## Cu2O3Sr (Cmmm), -3% [001] uniaxial strain
r²SCAN results
lattice constant a: 3.939 Å
lattice constant b: 11.55 Å
lattice constant c: 3.410 Å
density: 5.625 g/cm³
mean distance to the nearest neighbour: 2.015 Å
shortest distance from Cu to its first shell of neighbours: 1.893 Å
observed: Cu2O3Sr (Cmmm): a = 3.931, b = 11.563, c = 3.493 Å (powder, diffraction, on the paper's own axes)

## SrZrSb (I4/mmm)
GGA-PBEsol results
density of states within about 0.2 eV of the Fermi level: 0.928 states/eV per atom

## AgAl4IrPt2 (Pmmm)
r²SCAN results
volume: 15 Å³ per atom

## BiLiO6Si2 (R3)
Hartree-Fock results
volume: 9 Å³ per atom